| Formula | Symmetry | Case | Method | Remark | Result | lab value |
|---|---|---|---|---|---|---|
| 1T-SiTe2 | P-3m1 | - | LDA | - | density of states within about 0.2 eV of the Fermi level 0.493 states/eV per atom; mean Fermi velocity 5.486 10⁵ m/s | - |
| In<sub>4</sub>CuO<sub>7</sub> | C2/m, monoclinic | - | PBEsol | - | density of states within about 0.4 eV of the Fermi level 0.093 states/eV per atom; shear modulus (Hill average) 33.51 GPa; Young's modulus (Hill average) 91.25 GPa; Poisson's ratio (Hill average) 0.362; longitudinal speed of sound in a polycrystal 4.897 km/s; transverse speed of sound in a polycrystal 2.280 km/s | - |
| Nb<sub>2</sub>TaVSi<sub>4</sub>Sb<sub>4</sub> | I4mm, tetragonal | - | PET-OMat-S (machine-learned potential) | without LO-TO splitting | top optical phonon 386 cm-1 | - |
| Sr<sub>3</sub>V<sub>2</sub>Se<sub>7</sub> | I4/mmm, tetragonal | at 3 GPa | PET-OMat-S (machine-learned potential) | - | volume 24 Å³/atom | - |
| CsMgBiCl<sub>6</sub> | P312, trigonal | at 3 GPa | HSE06 | - | computed smallest direct gap 4.872 eV; median energy of the optical transitions 10.30 eV | - |
| Rb<sub>2</sub>InBiBr<sub>6</sub> | Fm-3m, cubic | - | HSE06 | - | density 3.886 g/cm³; mean distance to the nearest neighbour 3.144 Å; lattice constant a 11.85 Å; mean distance from the Br site to its 2 nearest neighbours 2.963 Å | - |
| Pb<sub>3</sub>Cd<sub>2</sub>S<sub>5</sub> | I4/mmm, tetragonal | -0.75% biaxial strain in the (100) plane | r²SCAN+rVV10 | doubtful | mean electron mass 0.26 m_e | - |
| PbSi5Ge6 | P3m1 | at 1.5 GPa | PBEsol | - | density of states within about 0.4 eV of the Fermi level 0.169 states/eV per atom | - |
| Rh2Pt7 | Fmmm | - | PBEsol | - | density 19.73 g/cm³; mean distance to the nearest neighbour 2.718 Å; lattice constant a 3.885 Å; lattice constant b 11.66 Å; lattice constant c 11.68 Å; mean distance from the Rh site to its 12 nearest neighbours 2.734 Å | - |
| SrPtSn2Ge | I4mm | - | HISS | - | lowest optical phonon at the zone centre (negative if imaginary) 76.71 cm⁻¹ | - |
| Al<sub>2</sub>HfVN<sub>4</sub> | R3m, rhombohedral | - | PBEsol | - | density of states within about 0.2 eV of the Fermi level 0.217 states/eV per atom | - |
| FeCo<sub>4</sub>Cu<sub>3</sub> | Pmmm, orthorhombic | - | PBEsol | - | volume 11 Å³/atom | - |
| Ba<sub>4</sub>SnGe<sub>3</sub>O<sub>12</sub> | P1, triclinic | - | r²SCAN0 | - | computed band gap 5.7 eV | - |
| Mg<sub>6</sub>CdAl | P4/mmm, tetragonal | - | mBEEF | - | density of states within about 0.2 eV of the Fermi level 0.370 states/eV per atom | - |
| nitrous oxide (N<sub>2</sub>O) | Pnma, orthorhombic | - | HSE06+D3 | - | computed band gap 7.6 eV | - |
| SnI2 | Pnma | - | HSE12s | - | computed smallest direct gap 2.627 eV | SnI2 (layered 2H-PbI2 type (1T) monolayer, P-3m1): band gap 2.9 eV (monolayer, film, scanning tunnelling spectroscopy) |
| Ru<sub>2</sub>FeNiAl<sub>4</sub> | P4mm, tetragonal | - | HSE06 | - | computed band gap 0.0 eV | - |
| CoNiCu<sub>6</sub> | P4/mmm, tetragonal | - | PBEsol | - | volume 11 Å³/atom | - |
| Ba<sub>2</sub>Ag<sub>3</sub>Se<sub>2</sub>P<sub>2</sub> | I4/mmm, tetragonal | - | vdW-DF3-opt2 | doubtful: it includes the strain energy of another functional's geometry | energy of formation -0.6 eV/atom | - |
| CsAlAsH | P3m1 | +1.6% biaxial strain in the (0001) plane | r2SCAN | - | hole mass (harmonic mean over directions) 1.245 m_e; energy relative to the unstrained cell 3.481 meV/atom; mean in-plane stress, positive in tension 1.381 GPa | - |
| TiNbPb<sub>2</sub>As<sub>2</sub> | P4mm, tetragonal | - | HSEsol | - | lowest optical phonon at the zone centre (negative if imaginary) -36.95 cm⁻¹ | - |
| ZnSc<sub>2</sub>O | R-3m, rhombohedral | on the lattice of MgSc2O | SevenNet-l3i5 (machine-learned potential) | - | shear modulus (Hill average) 51.06 GPa; Young's modulus (Hill average) 134.1 GPa; elastic constant C11 244.8 GPa; elastic constant C12 124.4 GPa; elastic constant C13 59.44 GPa; elastic constant C33 153.3 GPa | - |
| Zn<sub>6</sub>LaSc | P4/mmm, tetragonal | - | r2SCAN | - | density of states within about 0.2 eV of the Fermi level 0.340 states/eV per atom | - |
| HfW<sub>2</sub>C<sub>2</sub> | R-3m, rhombohedral | - | MACE-MPA-0 (machine-learned potential) | - | bulk modulus 329 GPa | - |